In experiments on Al0.75Ga0.25N (alloy, wurtzite, P63mc), the band gap is 5.25 eV (film, 300 K, deep-UV photoluminescence). PBEsol gives the (0 1 0) facet of monoclinic Al3GaN4 (space group #8) (6.3 Å thick layer) a theoretical energy gap of 2.5 eV.
In experiments on GeS (Pnma), the band gap is 1.6 eV (nanostructure, 60 layers, absorption edge). HSE06@PBE gives an atomically thin sheet of orthorhombic GeS (1-layer slab) a theoretical energy gap of 2.3 eV.